DFT results

Y2CuO4 (No. 139) by r²SCAN => maximum on-site magnetic moment 0.48 μ_B, magnetic polarization J 0.00 T, ferromagnetic stabilization energy relative to the lowest competing magnetic order -48 meV per magnetic atom
LiMnCrCl6 (No. 146) by r²SCAN => maximum on-site magnetic moment 4.39 μ_B, magnetic polarization J 0.12 T, ferromagnetic stabilization energy relative to the lowest competing magnetic order -13.8 meV per magnetic atom
LiFeP2O7 (lithium iron(III) pyrophosphate) (No. 4) by r2SCAN+U => maximum on-site magnetic moment 4.05 μ_B, magnetic polarization J 0.00 T, ferromagnetic stabilization energy relative to the lowest competing magnetic order -12.7 meV per magnetic atom [experimental value: ordered moment = 4.6 μB (for Fe, at 1.5 K)]
LuMnSi2 (No. 63) by r²SCAN => maximum on-site magnetic moment 2.22 μ_B, magnetic polarization J 0.39 T, spin polarization ratio at the Fermi energy (absolute value) 2 %, ferromagnetic stabilization energy relative to the lowest competing magnetic order 0.0 meV per magnetic atom
ZnMn2F6 (P42/mnm) by r²SCAN => maximum on-site magnetic moment 4.22 μ_B, magnetic polarization J 0.00 T, ferromagnetic stabilization energy relative to the lowest competing magnetic order -15 meV per magnetic atom
MnCu4Te2 (No. 166) by r2SCAN+rVV10 => maximum on-site magnetic moment 4.30 μ_B, magnetic polarization J 0.00 T, spin polarization ratio at the Fermi energy (absolute value) 0.0 %, ferromagnetic stabilization energy relative to the lowest competing magnetic order -17 meV per magnetic atom
Ra2VSi2O7Cl (No. 100) by r2SCAN+U => maximum on-site magnetic moment 1.53 μ_B, magnetic polarization J 0.00 T, ferromagnetic stabilization energy relative to the lowest competing magnetic order -2 meV per magnetic atom
Ca5V4O9 (No. 139) by r²SCAN => maximum on-site magnetic moment 2.15 μ_B, magnetic polarization J 0.00 T, ferromagnetic stabilization energy relative to the lowest competing magnetic order -168 meV per magnetic atom
Fe2UO6 (No. 162) by r2SCAN+U => maximum on-site magnetic moment 3.98 μ_B, magnetic polarization J 0.00 T, ferromagnetic stabilization energy relative to the lowest competing magnetic order -10 meV per magnetic atom
Cr2PuO7 (No. 36) by r²SCAN => maximum on-site magnetic moment 3.65 μ_B, magnetic polarization J 0.00 T, ferromagnetic stabilization energy relative to the lowest competing magnetic order -13 meV per magnetic atom
Na2IrO4 (No. 15) by r2SCAN+rVV10 => maximum on-site magnetic moment 0.90 μ_B, magnetic polarization J 0.00 T, ferromagnetic stabilization energy relative to the lowest competing magnetic order -167 meV per magnetic atom
K4Nb(CN)8 (No. 82) by r²SCAN (remark: the magnetic order is undecided) => maximum on-site magnetic moment 0.40 μ_B, magnetic polarization J 0.03 T